We ran MACE-MPA-0 (machine-learned potential) on Nb5C6 (P63/mcm) and found that its second-order elastic constant C44 is 115.7 GPa.
When LiBe2Ge2 (P4/nmm) is calculated with PET-OMAD-S (machine-learned potential), the second-order elastic constant C44 is 33.27 GPa, the ν_H is 0.268, the aggregate compressional wave velocity V_P is 5.556 km/s, the S-wave velocity of the polycrystalline material is 3.127 km/s and the θ_D^el is 427.8 K.
When Al6N5P (P3m1) is calculated with PET-OMat-S (machine-learned potential), the second-order elastic constant C44 is 86.76 GPa.
When ScAlO3 (R-3) is calculated with SevenNet-0 (machine-learned potential), the second-order elastic constant C44 is 97.78 GPa, the ν_H is 0.294, the aggregate compressional wave velocity V_P is 9.036 km/s, the S-wave velocity of the polycrystalline material is 4.880 km/s and the θ_D^el is 745.7 K. In experiments on ScAlO3 (Pnma), the longitudinal speed of sound is 9.25 km/s (polycrystal, bulk density 4.15 g/cm3). In experiments on ScAlO3 (perovskite, Pnma), the transverse speed of sound is 5.72 km/s (isotropic aggregate value).
We ran SevenNet-l3i5 (machine-learned potential) on Sn2SeO3 (R-3m) and found that its second-order elastic constant C44 is 38.08 GPa, its ν_H is 0.282, its aggregate compressional wave velocity V_P is 4.418 km/s, its S-wave velocity of the polycrystalline material is 2.435 km/s and its θ_D^el is 311.1 K.
When InLiO (P4/mmm) is calculated with SevenNet-0 (machine-learned potential), the second-order elastic constant C44 is 18.57 GPa, the ν_H is 0.298, the aggregate compressional wave velocity V_P is 4.257 km/s, the S-wave velocity of the polycrystalline material is 2.284 km/s and the θ_D^el is 316.1 K.
We ran DFT-PBEsol on Cr4C3N (Pm-3m) (remark: not the ground state) and found that its second-order elastic constant C44 is 94.65 GPa and its maximum site-projected spin moment is 1.271 Bohr magnetons.
When ScAlSe3 (P63/mmc) is calculated with SevenNet-l3i5 (machine-learned potential), the second-order elastic constant C44 is 35.31 GPa.
We ran PET-OMAD-S (machine-learned potential) on HfZrTi2N4 (R3m) and found that its second-order elastic constant C44 is 185.8 GPa.
We ran PET-OMat-S (machine-learned potential) on L10 FeNi (P4/mmm) and found that its second-order elastic constant C44 is 121.8 GPa, its ν_H is 0.287, its aggregate compressional wave velocity V_P is 5.787 km/s, its S-wave velocity of the polycrystalline material is 3.161 km/s and its θ_D^el is 469.2 K. When FeNi (alloy, Fm-3m) is measured, the Debye temperature is 419 K (from elastic constants, from low-temperature single-crystal elastic constants).
We ran SevenNet-0 (machine-learned potential) on ordered ZnS0.5Se0.5 (R-3m) and found that its second-order elastic constant C44 is 26.49 GPa, its ν_H is 0.341, its aggregate compressional wave velocity V_P is 4.670 km/s, its S-wave velocity of the polycrystalline material is 2.296 km/s and its θ_D^el is 292.8 K.
We ran PET-OMat-S+D3(BJ) (machine-learned potential) on InBN2 (P-4m2) and found that its second-order elastic constant C44 is 116.3 GPa, its ν_H is 0.276, its aggregate compressional wave velocity V_P is 7.442 km/s, its S-wave velocity of the polycrystalline material is 4.136 km/s and its θ_D^el is 636.5 K.
We ran PET-OMat-S (machine-learned potential) on MgZn2SSe2 (P-3m1) and found that its second-order elastic constant C44 is 34.08 GPa, its ν_H is 0.272, its aggregate compressional wave velocity V_P is 4.667 km/s, its S-wave velocity of the polycrystalline material is 2.614 km/s and its θ_D^el is 324.6 K.
When Cd3B2Pb3C2 (P-6m2) is calculated with PET-OMAD-S (machine-learned potential), the second-order elastic constant C44 is 22.49 GPa, the ν_H is 0.352, the aggregate compressional wave velocity V_P is 3.421 km/s, the S-wave velocity of the polycrystalline material is 1.635 km/s and the θ_D^el is 204.7 K.
When Ba2InPO6 (P4/mmm) is calculated with PET-OMAD-S (machine-learned potential), the second-order elastic constant C44 is 70.01 GPa.
When cubic perovskite cesium germanium chloride is calculated with DFT-r2SCAN, the second-order elastic constant C44 is 13.28 GPa, the ν_H is 0.266, the aggregate compressional wave velocity V_P is 3.893 km/s, the S-wave velocity of the polycrystalline material is 2.197 km/s and the θ_D^el is 236.3 K.